Computed values

PBE+D3(BJ) predicts that niobium(IV) selenide (P63/mmc) (pressure: 3 GPa) has a cell volume per atom of 20 Å³ per atom. When NbSe2 (P63/mmc) at ambient pressure is measured, the volume is 21.44 Å³/atom (diffraction).
DFT (PBEsol) predicts that indium monoantimonide-I has a cell volume per atom of 34 Å³ per atom. As measured, it has a volume of 33.85 Å³/atom (diffraction).